Crystal, Symmetry, Case, Theory, Result, experimental value
monoclinic Ga₃Y₇N₂, No. 10, "Cd_{Ga} center (16-fold site), substitution level 1/6", r²SCAN, lattice constant a 4.764 Å; lattice parameter b 4.635 Å; c 12.17 Å; average distance from the dopant site to its 16 nearest neighbors 3.549 Å; per-atom volume change ΔV/V_0 0.298 %, -
orthorhombic ordered Cd₀.₅Zn₀.₅O, No. 33, "Ga_{Cd} center, substitution level 1/8", r²SCAN, lattice constant a 5.871 Å; lattice parameter b 6.810 Å; c 5.449 Å; average distance from the dopant site to its 4 nearest neighbors 1.885 Å; per-atom volume change ΔV/V_0 -1.637 %, -
tetragonal Ga₂S₂Te, No. 109, "Ca_{Ga} center, 6.25% Ca-doped", r²SCAN, lattice constant a 7.203 Å; c 10.37 Å; average distance from the dopant site to its 4 nearest neighbors 2.794 Å; per-atom volume change ΔV/V_0 3.151 %, -
CoB, Pnma, -, PBEsol, lattice constant a 5.078 Å; lattice parameter b 3.050 Å; c 3.884 Å; crystal density 7.702 g/cm^3; mean NN distance 1.953 Å; closest atom–atom distance 1.844 Å, "a = 5.247, b = 3.045, c = 3.954 Å (Guinier powder XRD, on the paper's own axes), density = 7.32 g/cm³ (orthorhombic)"
monoclinic CaSr₂BaSe₄, No. 10, -, r²SCAN, lattice constant a 7.710 Å; lattice parameter b 4.452 Å; c 7.720 Å, -
hexagonal InMo₄GeC₂, No. 187, -, r²SCAN, lattice constant a 3.135 Å; c 13.12 Å, -
Si4CGe3, Cm, -, PBEsol, lattice constant a 12.39 Å; lattice parameter b 3.689 Å; c 6.438 Å; crystal density 3.925 g/cm^3; mean NN distance 2.172 Å; β (conventional cell) 100.1 degrees, -
In15HgP8As8, P1, -, r²SCAN, lattice constant a 8.454 Å; lattice parameter b 8.482 Å; c 12.78 Å, -
cubic Co₇Ti₄Ge₆, No. 229, -, r²SCAN, lattice constant a 7.593 Å, -
delafossite silver indium oxide, No. 166, "Cr_{In} center, substitution level 1/7", r²SCAN, lattice constant a 3.243 Å; c 18.88 Å; average distance from the dopant site to its 6 nearest neighbors 2.019 Å; per-atom volume change ΔV/V_0 -2.832 %, -
LiLaPd, P-62m, -, PBEsol, lattice constant a 7.319 Å; c 4.188 Å; crystal density 6.469 g/cm^3; mean NN distance 2.842 Å; average distance between Li and its 6 nearest neighbours 2.826 Å, -
tetragonal SnSc₂S₄, No. 123, "N_{S} center (next to 4 Sc and 2 Sn), 6.25% N-doped", r²SCAN, lattice constant a 5.230 Å; c 5.266 Å; average distance from the dopant site to its 6 nearest neighbors 2.402 Å; per-atom volume change ΔV/V_0 -3.637 %, -
Ti2In5, P4/mbm, -, r²SCAN, lattice constant a 10.04 Å; c 2.985 Å, "a = 10.004, c = 2.998 Å (single crystal, X-ray diffraction)"
Ti8Al2CN5, P-3m1, "O substituting for N (site 3 of 3), 5% O", r²SCAN, lattice constant a 2.992 Å; c 23.43 Å; average distance from the dopant site to its 6 nearest neighbors 2.189 Å; per-atom volume change ΔV/V_0 0.106 %, -
Zr4GaAl, P4/mcc, "Sn substituting for Ga, 1 in 4", r²SCAN, lattice constant a 6.785 Å; c 5.476 Å; average distance from the dopant site to its 10 nearest neighbors 2.925 Å; per-atom volume change ΔV/V_0 1.561 %, -
triclinic PdBaI₄O₁₂, No. 1, -, HSE06, lattice constant a 5.965 Å; lattice parameter b 7.443 Å; c 8.156 Å, -